DFT results

| Compound | Space group | System | Method | Remark | Result | experiment |
|---|---|---|---|---|---|---|
| In2GaN2As | Imm2 | - | PBEsol | - | frequency of the lowest Γ-point optical mode (negative values denote imaginary frequencies) 65.06 cm^-1 | - |
| tungsten molybdenum nitride WMoN$_2$ | P-3m1, No. 164 | - | PET-MAD-S 1.6 (machine-learned potential) | doubtful: the cells may differ in a second way, such as a distortion that only some of them made, so their differences needn't come from the stated change | atomic volume 10.0 Å³ per atom | - |
| hafnium zirconium nitride Hf$_3$ZrN$_4$ | Imm2, No. 44 | - | rVV10 | - | electronic DOS in a window of about ±0.2 eV centered on the Fermi energy 0.245 states/eV per atom | - |
| As1 Ga1 In1 Sb1 | R3m, No. 160 | - | r2SCAN | - | electronic DOS in a window of about ±0.2 eV centered on the Fermi energy 0.072 states/eV per atom | - |
| SrPbTi2O6 | Fm-3m | - | SevenNet-0 (machine-learned potential) | - | G$_{VRH}$ 91.58 GPa; Young's modulus (Voigt–Reuss–Hill average) 232.1 GPa; elastic tensor component C$_{11}$ 286.0 GPa; elastic tensor component C$_{12}$ 106.0 GPa; elastic tensor component C$_{44}$ 92.64 GPa; ν$_H$ 0.267 | - |
| S1 Se1 Zn2 | R3m, No. 160 | +2.25% [1-100] uniaxial strain | PBE | - | atomic volume 22.0 Å³ per atom | - |
| cubic perovskite YAlO$_3$ | Pm-3m, No. 221 | - | r²SCAN+rVV10 | - | incompressibility 226 GPa | YAlO3 (Pnma): bulk modulus = 192 GPa (isothermal equation of state from diffraction to 8.8 GPa) |
| Br3 Cl1 Cu1 Mg1 | - | two-dimensional structure | WC | doubtful | WF 6.47 eV | - |